{"compound": "CsAuTe", "space_group": "Pmma", "method": "PBEsol", "remark": "without LO-TO splitting", "top zone-centre optical mode [cm⁻¹]": 201}
{"compound": "Re2Si", "space_group": "P63/mmc", "method": "PBEsol", "remark": "without LO-TO splitting", "top zone-centre optical mode [cm⁻¹]": 324}
{"compound": "Al2O3", "space_group": "R3m, rhombohedral", "system": "+1.5% biaxial strain in (0001), no Poisson relaxation", "method": "r2SCAN", "remark": "without LO-TO splitting", "top zone-centre optical mode [cm⁻¹]": 804, "expt.": "unstrained Al2O3 (corundum, R-3c): highest zone-centre phonon 751 cm⁻¹ (ceramic, Raman backscattering)"}
{"compound": "CsCdF3", "space_group": "Pm-3m", "method": "PET-OMat-S+D3(BJ) (machine-learned potential)", "remark": "without LO-TO splitting", "top zone-centre optical mode [cm⁻¹]": 360}
{"compound": "NbWS2Se2", "space_group": "P3m1, trigonal", "method": "GFN1-xTB (tight binding)", "remark": "without LO-TO splitting", "top zone-centre optical mode [cm⁻¹]": 408}
{"compound": "AgLi2", "space_group": "P6/mmm, hexagonal", "method": "PET-OMat-S (machine-learned potential)", "remark": "without LO-TO splitting", "top zone-centre optical mode [cm⁻¹]": 403}
{"compound": "ordered Mg0.625Cd0.375S", "space_group": "Cmm2, orthorhombic", "method": "PET-MAD-S 1.6 (machine-learned potential)", "remark": "without LO-TO splitting", "top zone-centre optical mode [cm⁻¹]": 386}
{"compound": "wurtzite GaP", "system": "-1% biaxial strain parallel to (10-10)", "method": "LDA", "remark": "without LO-TO splitting", "top zone-centre optical mode [cm⁻¹]": 388, "expt.": "unstrained GaP (F-43m): highest zone-centre phonon 364.2 cm⁻¹ (far-infrared ellipsometry)"}
{"compound": "Sc2YN3", "space_group": "I4/mmm, tetragonal", "method": "rev-vdW-DF2", "remark": "without LO-TO splitting", "top zone-centre optical mode [cm⁻¹]": 578}
{"compound": "ordered InGa0.5Al0.5O3", "space_group": "P-6m2, hexagonal", "system": "+3.6% biaxial strain in (0001), no Poisson relaxation", "method": "PBEsol", "remark": "without LO-TO splitting", "top zone-centre optical mode [cm⁻¹]": 673}
{"compound": "Ta2Mo", "space_group": "P-3m1, trigonal", "method": "PBE", "remark": "without LO-TO splitting", "top zone-centre optical mode [cm⁻¹]": 195}
{"compound": "SnSi3Ge4", "space_group": "P-43m", "system": "+2% biaxial strain in the (001) plane, other dimensions held", "method": "MACE-MPA-0 (machine-learned potential)", "remark": "without LO-TO splitting", "top zone-centre optical mode [cm⁻¹]": 281}
{"compound": "MgZn3S2Se2", "space_group": "P3m1", "system": "-2.25% uniaxial strain along [0001], other dimensions held", "method": "MACE-MPA-0 (machine-learned potential)", "remark": "without LO-TO splitting", "top zone-centre optical mode [cm⁻¹]": 359}
{"compound": "ordered Mo0.5W0.5STe", "space_group": "P-6m2, hexagonal", "system": "+1.5% biaxial strain parallel to (0001)", "method": "PBE+D3(BJ)", "remark": "without LO-TO splitting", "top zone-centre optical mode [cm⁻¹]": 401}
{"compound": "MnScSr2O5F", "space_group": "Pmmm, orthorhombic", "method": "MACE-MPA-0 (machine-learned potential)", "remark": "not the ground state; without LO-TO splitting", "top zone-centre optical mode [cm⁻¹]": 672}
{"compound": "PbGe9", "space_group": "Imm2, orthorhombic", "method": "SevenNet-l3i5 (machine-learned potential)", "remark": "without LO-TO splitting", "top zone-centre optical mode [cm⁻¹]": 225}